First-principles data

We ran r²SCAN+SOC on ordered Cs0.5Rb0.5Al0.5Ga0.5S2 in No. 5 and found that its computed VBM–CBM gap is 3.7 eV.

When LaRhP in No. 109 (-2.4% uniaxial strain along [110]) is calculated with HISS+SOC, the computed VBM–CBM gap is 0.0 eV. Experiment gives unstrained LaRhP (I41md) a band gap of 0 eV (a metal, no gap).

When Ti2PtNiGe2 in No. 160 (-2% uniaxial strain along [0001]) is calculated with DD-r²SCANH, the computed VBM–CBM gap is 1.1 eV.

We ran HSE06 on VFeF6 in R-3 (+2% biaxial strain in the (0001) plane, other dimensions held) (remark: doubtful: the cell's symmetry or starting geometry may have kept it from a lower structure) and found that its computed VBM–CBM gap is 2.2 eV.

We ran MS2 on LiHfIrSn in No. 216 and found that its computed VBM–CBM gap is 1.8 eV.

We ran HSE06 on CsLi2BiBr6 in R-3 (-1% biaxial strain in the (10-10) plane) and found that its computed VBM–CBM gap is 4.2 eV.

When K2AlTlTe4 in No. 121 is calculated with HSE06, the computed VBM–CBM gap is 1.4 eV.

We ran LDA on VW in No. 227 and found that its computed VBM–CBM gap is 0.0 eV.

When Sc2LiGa in No. 139 is calculated with HSE06, the computed VBM–CBM gap is 0.0 eV.

We ran HSE06 on AuAsO2 in No. 11 and found that its computed VBM–CBM gap is 2.4 eV.

We ran rev-vdW-DF2 on ScAgTe2 in No. 115 and found that its computed VBM–CBM gap is 1.4 eV.

We ran HISS on Cs2Li2PtO4 in No. 12 and found that its computed VBM–CBM gap is 3.2 eV.

We ran vdW-DF-cx on cotunnite HfO2 and found that its computed VBM–CBM gap is 3.4 eV. In the lab, HfO2 (phase not stated) shows a band gap of 5.8 eV (approximate value).

We ran DSH on ScAl2N3 in No. 187 (+1.5% uniaxial strain along [1-100], other dimensions held) and found that its computed VBM–CBM gap is 3.9 eV.

We ran HSE06 on BaCuZnGa in No. 160 and found that its computed VBM–CBM gap is 0.0 eV.

When AlB2PAs2 in No. 44 is calculated with HSE06, the computed VBM–CBM gap is 1.3 eV.

We ran r²SCAN+SOC on LuInSe2 in No. 38 (remark: doubtful: so small a gap may close between the k-points) and found that its computed VBM–CBM gap is 0.1 eV.

When ZnAl2SiN4 in No. 121 is calculated with evGW0@PBEsol, the computed VBM–CBM gap is 4.8 eV.

When ordered Ga0.5Al0.5As0.5Sb0.5 in No. 25 is calculated with HSE06, the computed VBM–CBM gap is 0.8 eV.

When full-Heusler TaFe2Al in No. 225 is calculated with HSE12s, the computed VBM–CBM gap is 1.9 eV.

We ran TPSS on ThN in No. 225 (on the lattice of ScN) and found that its computed VBM–CBM gap is 0.0 eV.

When ordered Mg0.25Hg0.5Zn0.25Se in No. 160 (+2.4% uniaxial strain along [0001]) is calculated with r²SCAN+SOC, the computed VBM–CBM gap is 0.3 eV.

When ScZr3C in No. 221 (on the lattice of ScZr3O) is calculated with HSE06, the computed VBM–CBM gap is 0.0 eV.

We ran mBJ on MgCd5S6 in No. 21 and found that its computed VBM–CBM gap is 2.9 eV.

When Co4Rh in No. 87 (+2% biaxial strain in the (001) plane) is calculated with PBEsol+DMFT, the computed VBM–CBM gap is 0.0 eV.

When Sr2Cr3As2O2 in No. 119 (at 12 GPa) is calculated with r²SCAN+rVV10, the computed VBM–CBM gap is 0.0 eV.

We ran r2SCAN on RuAl2 in Fddd (-3% biaxial strain in the (001) plane, other dimensions held) (remark: doubtful: the gap is so narrow that the bands may be crossed or inverted) and found that its computed VBM–CBM gap is 0.0 eV. Measurements on unstrained RuAl2 (Fddd) find a band gap of 0.3 eV (polycrystal, 95% dense, Arrhenius fit of resistivity above 500 K).

When RbTaF3 in No. 221 (-0.75% biaxial strain in the (001) plane) is calculated with r2SCAN, the computed VBM–CBM gap is 0.0 eV.

When MgTi5 in No. 187 (at 15 GPa) is calculated with HSE06, the computed VBM–CBM gap is 0.0 eV.

We ran rev-vdW-DF2 on MgHfF6 in No. 12 and found that its computed VBM–CBM gap is 7.4 eV.

When NaClF in No. 139 is calculated with B1WC, the computed VBM–CBM gap is 3.5 eV.

When Hf2TiAlC4 in No. 47 is calculated with HSE06, the computed VBM–CBM gap is 0.0 eV.